Computed values

DFT (r2SCAN) run on ScTiN (space group P-6m2, hexagonal) (remark: without LO-TO splitting) finished: highest optical phonon frequency at Γ = 610 cm-1
hybrid DFT (HSE06) run on Sr2ScRuO6 (space group Fm-3m, cubic) (remark: not the ground state; without LO-TO splitting) finished: highest optical phonon frequency at Γ = 849 cm-1
MACE-MPA-0 (machine-learned potential) run on α-MoB (remark: without LO-TO splitting) finished: highest optical phonon frequency at Γ = 640 cm-1
DFT (PBEsol) run on Pd3RuSi8 (space group Pm-3m, cubic) (remark: without LO-TO splitting) finished: highest optical phonon frequency at Γ = 383 cm-1
hybrid DFT (HSE06) run on CsRbThBaS4 (space group P2/m), on the lattice of CsRbThPbS4 (remark: without LO-TO splitting) finished: highest optical phonon frequency at Γ = 295 cm-1
DFT (PBEsol) run on SrPdAuAg (space group I-4m2) (remark: without LO-TO splitting) finished: highest optical phonon frequency at Γ = 169 cm-1
DFT (r2SCAN) run on KAlSeTe (space group I2_12_12_1, orthorhombic) (remark: without LO-TO splitting) finished: highest optical phonon frequency at Γ = 371 cm-1
rVV10 run on SiTe2 (space group Ibam), at 6 GPa (remark: without LO-TO splitting) finished: highest optical phonon frequency at Γ = 368 cm-1
DFT (r2SCAN) run on CoAl7 (space group Fm-3m, cubic) (remark: without LO-TO splitting) finished: highest optical phonon frequency at Γ = 410 cm-1
DFT-LDA run on LiLuNiSn (space group F-43m) (remark: without LO-TO splitting) finished: highest optical phonon frequency at Γ = 392 cm-1
LDA+U run on L21 ScCu2In (remark: without LO-TO splitting) finished: highest optical phonon frequency at Γ = 243 cm-1
hybrid DFT (HSE06) run on Sr2EuAl (space group P4mm, tetragonal) (remark: without LO-TO splitting) finished: highest optical phonon frequency at Γ = 176 cm-1
hybrid DFT (HSE06) run on Ag2O3 (space group Fdd2, orthorhombic), -2% (100) biaxial strain (remark: without LO-TO splitting) finished: highest optical phonon frequency at Γ = 625 cm-1
DFT (r2SCAN) run on RaCd2Sb2 (space group P-3m1, trigonal) (remark: without LO-TO splitting) finished: highest optical phonon frequency at Γ = 131 cm-1
SevenNet-0 (machine-learned potential) run on RuPt (space group P4/nmm, tetragonal) (remark: without LO-TO splitting) finished: highest optical phonon frequency at Γ = 254 cm-1
DFT (PBEsol) run on Na4IrO4 (space group C2/m, monoclinic) (remark: without LO-TO splitting) finished: highest optical phonon frequency at Γ = 740 cm-1
DFT-LDA run on InGeTe2 (space group R-3m, rhombohedral), +0.5% axial strain in the [1-100] direction (remark: without LO-TO splitting) finished: highest optical phonon frequency at Γ = 149 cm-1
hybrid DFT (HSE06) run on ZnPdNiIn (space group F-43m, cubic) (remark: without LO-TO splitting) finished: highest optical phonon frequency at Γ = 184 cm-1
DFT (PBEsol) run on Nb4GaC2P (space group P-6m2, hexagonal) (remark: without LO-TO splitting) finished: highest optical phonon frequency at Γ = 638 cm-1
DFT-LDA run on B1 ZnSe, +3% biaxial strain parallel to (001), zero out-of-plane strain (remark: without LO-TO splitting) finished: highest optical phonon frequency at Γ = 101 cm-1; vs measured: unstrained ZnSe (zinc blende, F-43m): highest zone-centre phonon 205 cm⁻¹ (powder, 300 K, Raman scattering)
PET-OMat-S (machine-learned potential) run on Ca4NAsTe (space group Cmcm, orthorhombic) (remark: without LO-TO splitting) finished: highest optical phonon frequency at Γ = 467 cm-1
DFT (PBEsol) run on LaYBi2 (space group R-3m, rhombohedral), -0.5% (10-10) biaxial strain (remark: without LO-TO splitting) finished: highest optical phonon frequency at Γ = 159 cm-1
HSE12s run on LaLu2In (space group P4/mmm) (remark: without LO-TO splitting) finished: highest optical phonon frequency at Γ = 121 cm-1
DFT (r2SCAN) run on Pd4SnBi (space group F-43m, cubic), lattice parameters set to Ag4SnBi values (remark: without LO-TO splitting) finished: highest optical phonon frequency at Γ = 190 cm-1
vdW-DF-cx run on LiVCoAl (space group F-43m, cubic), -1.2% (001) biaxial strain (remark: without LO-TO splitting) finished: highest optical phonon frequency at Γ = 516 cm-1
DFT (r2SCAN) run on K4Br2IClF4 (space group Amm2, orthorhombic) (remark: without LO-TO splitting) finished: highest optical phonon frequency at Γ = 358 cm-1
r2SCAN+D4 run on CaHOF (space group R3m, rhombohedral) (remark: without LO-TO splitting) finished: highest optical phonon frequency at Γ = 3662 cm-1
DFT-LDA run on VSe2 (space group R3m, rhombohedral), under an applied pressure of 4 GPa (remark: without LO-TO splitting) finished: highest optical phonon frequency at Γ = 354 cm-1
DFT (PBEsol) run on Cr2Ta2C3 (space group C2/m, monoclinic), +2% (010) biaxial strain (remark: without LO-TO splitting) finished: highest optical phonon frequency at Γ = 725 cm-1
MACE-MPA-0 (machine-learned potential) run on D022 VAl3 (space group I4/mmm, tetragonal) (remark: without LO-TO splitting) finished: highest optical phonon frequency at Γ = 330 cm-1
r2SCAN+D3(BJ) run on TaF4 (space group I4/mmm), -2% biaxial strain in the (001) plane (remark: without LO-TO splitting) finished: highest optical phonon frequency at Γ = 607 cm-1
SevenNet-0 (machine-learned potential) run on Ba4As2BrI (space group R-3m, rhombohedral) (remark: without LO-TO splitting) finished: highest optical phonon frequency at Γ = 137 cm-1